* strontium cadmium arsenide Sr2CdAs2 in Cmc2_1: HSE06 with spin-orbit coupling calculated band gap 1.2 eV
* YAlO3 perovskite, start: r²SCAN: GW (G0W0@r2SCAN) calculated band gap 8.4 eV
* Ta2SiB3 in Cmcm: r²SCAN calculated band gap 0.0 eV
* Sr10As2Se7 in C2/m: r²SCAN calculated band gap 1.2 eV
* 15R-ZnS: HSE06+D3 calculated band gap 3.5 eV [experiment: ZnS (phase not stated): band gap 3.7 eV (bulk)]
* magnesium gold scandium oxide MgAuScO3 in R-3m: r²SCAN calculated band gap 2.3 eV
* Ca3Cd7(OH)10Cl10 in P3m1: HSE06+D3 calculated band gap 4.3 eV
* magnesium fluoride MgF2 in Pnma: HSE calculated band gap 9.3 eV [experiment: MgF2 (P42/mnm): band gap 12.4 eV (reflectance)]